Calculations on B20 cobalt monosilicide (-1.2% [110] uniaxial strain) with GGA-PBEsol yield an average volume per atom of 10.5 A^3/atom.
With GGA-PBEsol, we obtain for Cs3NbO2S2 (Imm2, orthorhombic) an average volume per atom of 35.5 A^3/atom.
Calculations on KO5SbZr (C2/c, monoclinic) with GGA-PBEsol yield an average volume per atom of 15.7 A^3/atom.
With GGA-PBEsol, we obtain for NbSi (Cmcm, orthorhombic) an average volume per atom of 15.1 A^3/atom.
With SevenNet-0 (machine-learned potential), we obtain for LuTaO4 (Cmcm) an average volume per atom of 16.0 A^3/atom. As measured, LuTaO4 (P2/c) has a volume of 11.92 Å³/atom (diffraction).
Calculations on In2MgN4Si (I-42m, tetragonal) with r2SCAN+D3(BJ)-ATM yield an average volume per atom of 12.8 A^3/atom.
Calculations on Hg3Zn2Te5 (R3m) with DFT-LDA yield an average volume per atom of 31.3 A^3/atom.
With PET-OMat-S (machine-learned potential), we obtain for Cd2Pb2SSe2Te (Amm2, orthorhombic) an average volume per atom of 35.6 A^3/atom.